Simulation summary

Formula & Space group & System & experiment & Functional & Mean atomic volume [Å3/atom] \\
\hline
Ag$_2$TeBr$_6$ & #148 & ordering with R$\bar{3}$ symmetry, 67% of pairs unlike & - & rev-vdW-DF2 & 29.1 \\
Ga2SiGeO6 & P31m & at 12 GPa & - & DFT-PBEsol & 11.2 \\
Co$_8$Ni & #139 & - & - & MACE-MPA-0 (machine-learned potential) & 10.9 \\
TaVAu$_4$Ni$_2$ & #21 & - & - & PET-OMat-S (machine-learned potential) & 15.5 \\
AlBNP & #12 & 10 GPa & - & vdW-DF2 & 12.6 \\
MgCd$_2$Zn$_3$S$_6$ & #156 & ordering with P3m1 symmetry, 21% of pairs unlike & - & DFT-r2SCAN & 21.9 \\
GeFBr & #12 & - & - & rev-vdW-DF2 & 23.8 \\
Zr2S3Se & Fmm2 & - & - & rVV10 & 19.5 \\
Ti3Cr3C4 & P3m1 & - & - & DFT-PBEsol & 10.7 \\
HgZn$_4$SSe$_4$ & #119 & - & - & Stillinger-Weber (force field) & 23.2 \\
TiMnO3 & R3c & -1.6% biaxial strain in the (0001) plane & unstrained TiMnO3 (R-3): volume = 10.89 Å³/atom (diffraction) & DFT-PBEsol & 10.3 \\
ScSi$_2$ (scandium disilicide) & #12 & - & ScSi2 (P6/mmm): volume = 15.02 Å³/atom (diffraction) & DFT-r2SCAN & 18.1 \\
C$_{20}$H$_{18}$N$_4$ & #2 & - & volume = 9.66 Å³/atom (110 K, diffraction) & r2SCAN+D3(BJ) & 9.3 \\
CoNi2Cu3Al6 & Pm & - & - & DFT-HSE06 & 12.4 \\
Cu$_3$AsSe$_4$ & #215 & -2% uniaxial deformation along [001] & - & DFT-PBEsol & 21.1 \\
AuCuIn$_2$Bi$_4$ & #156 & - & - & PET-OMat-S (machine-learned potential) & 28.5 \\